Simulation summary

| Crystal | Symmetry | Case | Functional | Remark | Result | lab value |
|---|---|---|---|---|---|---|
| Mg3Zn2S4Te | P1 | - | DFT-HSE06 | - | calculated band gap 3.50 eV | - |
| ScNbC₂ (scandium niobium carbide) | R-3m, No. 166 | - | PET-OMat-S (machine-learned potential) | - | lowest zone-center optical phonon frequency (negative if imaginary) 182.6 1/cm | - |
| BaSrTe₂O₈ | R-3, No. 148 | - | MACE-MPA-0+D3(BJ) (machine-learned potential) | - | formation energy from the elements -1.86 eV/atom | - |
| ScAuCu | Cmcm | - | DFT (LDA) | doubtful: it includes the strain energy of another functional's geometry | formation energy from the elements -0.51 eV/atom | - |
| ordered Al₀.₂₅Ga₀.₇₅P | P3m1, No. 156 | - | DFT-r2SCAN | without LO-TO splitting | maximum zone-center phonon frequency (no LO-TO splitting) 451 1/cm | - |
| PbSi₃C₃Sn | Pm, No. 6 | under biaxial strain of +2% in the (001) plane, other dimensions fixed | DFT-r2SCAN | - | mean NN distance 2.003 angstrom; min. Sn–1NN distance 2.259 angstrom; longest Sn–neighbour distance in the first coordination sphere 2.552 angstrom | - |
| Mn3Co | Pm-3m | - | HISS | doubtful | calculated band gap 0.00 eV | - |
| V5Mo3 | Cmmm | - | DFT-HSE06 | - | electronic density of states near the Fermi level (within about 0.2 eV) 0.835 states/eV per atom | - |
| AlB2-type manganese diboride | - | [1-100] axis strained by +1.5%, remaining dimensions unchanged | DFT-PBEsol | - | electronic density of states near the Fermi level (within about 0.4 eV) 0.267 states/eV per atom; max. Γ phonon freq. (computed cell) 885.5 1/cm; maximum atom-resolved spin moment 2.169 μ_B; strain energy 3.051 meV per atom; uniaxial normal stress (compression negative) 8.745 GPa | unstrained MnB2 (P6/mmm): ordered moment 2.6 μB (powder, for Mn, neutron diffraction) |
| LaYSbN₂ | I4mm, No. 107 | - | DFT-r2SCAN | - | calculated band gap 0.00 eV | - |
| BiCuSeO | P4/nmm, No. 129 | under biaxial strain of -0.75% in the (001) plane | DFT-PBEsol | - | strain energy 0.863 meV per atom; direction-averaged in-plane stress σip (positive for tension) -1.104 GPa | - |
| InScAu2Si2 | P-6m2 | - | DFT-HSE06 | - | lowest zone-center optical phonon frequency (negative if imaginary) 74.59 1/cm | - |
| Mg₂PbSiSb₄ | I-4, No. 82 | under biaxial strain of +0.8% in the (001) plane | PET-MAD-S 1.6+D3(BJ) (machine-learned potential) | without LO-TO splitting | maximum zone-center phonon frequency (no LO-TO splitting) 330 1/cm | - |
| Cd₂Mg₃S₂Te₃ | R3m, No. 160 | - | DFT-PBEsol | - | formation energy from the elements -0.75 eV/atom | - |
| Hf-Cr compound Hf₄Cr | I4/m, No. 87 | - | PET-OMat-S (machine-learned potential) | - | K0 99 GPa | - |
| Sn3TeS3Se2 | P3m1 | - | r2SCAN+D3(BJ) | - | electronic density of states near the Fermi level (within about 0.2 eV) 0.139 states/eV per atom | - |
| W-Mo compound WMo₅ | C2/m, No. 12 | - | PET-OMat-S (machine-learned potential) | without LO-TO splitting | maximum zone-center phonon frequency (no LO-TO splitting) 251 1/cm | - |
| BeCu₂GeSe₄ | I-42m, No. 121 | - | PBEsol+D3(BJ) | doubtful: it includes the strain energy of another functional's geometry | formation energy from the elements -0.28 eV/atom | - |
| Pt-Ag-Ti-Cu compound Pt₄AgTiCu₄ | Pmmm, No. 47 | pressure: 10 GPa | PET-OMat-S (machine-learned potential) | - | mean atomic volume 13.6 Å^3/atom | - |
| CdZn₂HgSeTe₃ | Cm, No. 8 | under biaxial strain of +2% in the (001) plane | DFT-r2SCAN | - | lowest zone-center optical phonon frequency (negative if imaginary) 24.02 1/cm | - |
| zinc-blende ZnS | F-43m, No. 216 | +3% uniaxial deformation along [110] | DFT-PBEsol | without LO-TO splitting | maximum zone-center phonon frequency (no LO-TO splitting) 279 1/cm | unstrained ZnS (F-43m): highest zone-centre phonon 277.5 cm⁻¹ (16 K, Raman scattering) |
| TiV₃C₂P₂ | P3m1, No. 156 | - | HSE03+SOC | - | mean atomic volume 11.1 Å^3/atom | - |
| Ba2ScO3Cl | P4/nmm | - | DFT-PBEsol | - | static dielectric constant 18.0 | - |
| Ni-Au-Al compound Ni₄AuAl₃ | P4/mmm, No. 123 | - | TPSS | - | electronic density of states near the Fermi level (within about 0.2 eV) 0.463 states/eV per atom | - |
| Fe-Co compound Fe₇Co | Im-3m, No. 229 | - | DFT-HSE06 | - | electronic density of states near the Fermi level (within about 0.2 eV) 0.546 states/eV per atom; degree of spin polarisation around EF -65.39 %; maximum atom-resolved spin moment 3.066 μ_B | - |
| ordered Hf₀.₇₅Ti₀.₂₅N | P4/mmm, No. 123 | - | mBEEF | - | mean atomic volume 10.9 Å^3/atom | - |
| La-Ti-Pd-Zn compound LaTiPd₂Zn | I-4m2, No. 119 | - | DFT-HSE06 | - | formation energy from the elements -0.61 eV/atom | - |
| SrCa2NSb | P4/mmm | - | PET-MAD-S 1.6+D3(BJ) (machine-learned potential) | - | formation energy from the elements -1.29 eV/atom | - |
| La2AgCu | Amm2 | - | DFT-PBEsol | - | speed of sound (shear waves, polycrystal) 1.288 km s⁻¹; θD from the mean sound velocity 147.2 K | - |
| Ga₃AlPAs₃ | Amm2, No. 38 | under biaxial strain of +1.5% in the (001) plane | DFT-HSE06 | - | calculated band gap 1.53 eV | - |
| theta-Al2O3 | C2/m | +2% biaxial strain in the (001) plane, other dimensions held | DFT-PBEsol | - | lowest zone-center optical phonon frequency (negative if imaginary) 188.2 1/cm; average high-frequency dielectric constant 3.228; direction-averaged n(0) 1.797 | unstrained Al2O3 (phase not stated): electronic permittivity 3.1, refractive index 1.7 (powder, filler pigment) |
| Ag₆As₂O₆SeS | R3, No. 146 | - | DFT-r2SCAN | - | effective mass of electrons 0.24 m0 | - |